DFT results

rhombohedral BiFeO3 (R3c, no. 161), +2% equibiaxial strain in (11-20); HSE06; lattice constant a: 5.646 Å; lattice constant c: 14.26 Å; density: 8.046 g/cm³; mean distance to the nearest neighbour: 1.994 Å; shortest distance from Bi to its first shell of neighbours: 2.197 Å; longest distance from Bi to its first shell of neighbours: 2.649 Å; vs measured: unstrained BiFeO3 (R3c): density 8.31 g/cm³ (polycrystal, pycnometer); unstrained BiFeO3 (R3c): a = 5.564, c = 13.835 Å (296 K, diffraction)
C2H8INOGe (P-1), at 4.5 GPa; r2SCAN+rVV10; theoretical band gap: 3.3 eV
VSi2 (I4/mmm, no. 139); PET-OMat-S (machine-learned potential); volume: 13 Å³/atom; vs measured: VSi2 (P6422): volume 12.82 Å³/atom (diffraction)
C2N2O6S2 (C2/c), at 6 GPa; HSE06+D3(BJ); mean electron effective mass: 2.79 m_e
ordered Hf0.5Ti0.5N (Pmmn, no. 59); PET-OMat-S (machine-learned potential); volume: 11 Å³/atom
WMoS4 (Pmmn); HSE06+D3; theoretical band gap: 1.6 eV; vs measured: WMoS4 (alloy, P63/mmc): band gap 1.4 eV (photoluminescence at ambient conditions)
Ru2CoPt4Cu (P4/mmm, no. 123); PBEsol; density of states within about 0.2 eV of the Fermi level: 1.168 states/eV per atom; spin polarisation near the Fermi level: -6.87 %; largest spin moment on one atom: 1.819 μB; orbital moment of the most magnetic element: 0.040 μB; shear modulus (Hill average): 118.0 GPa; Young's modulus (Hill average): 308.6 GPa
FeCo3Pt (P21/m, no. 11), biaxially strained by +1.5% in the (001) plane, cell otherwise fixed; HISS (remark: doubtful: the cells may be in different spin or electronic states, so their differences needn't come from the stated change); net magnetic moment: 1.9 μB/atom